Simulation summary

Experiment gives LiAg2In (Fm-3m) a volume of 17.72 Å³/atom (diffraction). We ran HISS on Heusler LiAg2In [Fm-3m] and found that its volume is 18 Å³ per atom.
We ran r2SCAN+rVV10 on In5 N1 Sb4 [No. 82] and found that its volume is 30 Å³ per atom.
In the lab, GaAs (F-43m) shows a volume of 22.59 Å³/atom (diffraction). We ran PET-OMAD-S (machine-learned potential) on B1 GaAs and found that its volume is 19 Å³ per atom.
Experiment gives KCuO (I-4m2) a volume of 19.82 Å³/atom (diffraction). We ran HSE03 on KCuO (potassium copper oxide) [No. 63] and found that its volume is 22 Å³ per atom.
When Mo1 S2 Se2 V1 [No. 187] is calculated with BEEF-vdW (remark: doubtful: it relaxed to a cell whose proportions differ from the given one's by over 8%), the volume is 21 Å³ per atom.
When C1 N1 V2 [No. 38] is calculated with SOGGA, the volume is 9 Å³ per atom.
We ran HSE06 on B2 Ga2 P5 Sb1 [No. 8] and found that its volume is 20 Å³ per atom.
When TaAs (tantalum arsenide) [No. 109] is calculated with rev-vdW-DF2, the volume is 17 Å³ per atom.
When CrC (chromium carbide) [No. 225] (-1.6% biaxial strain parallel to (110)) is calculated with PBEsol, the volume is 8 Å³ per atom.
Measurements on In2O3 (R-3c) find a volume of 12.61 Å³/atom (diffraction). When corundum-type In2O3 [R-3c] is calculated with LDA, the volume is 13 Å³ per atom.
When Al5 As2 P2 Sb1 [No. 160] is calculated with PBEsol, the volume is 23 Å³ per atom.
We ran PBEsol on Mg4 Se2 Te3 Zn1 [No. 160] and found that its volume is 29 Å³ per atom.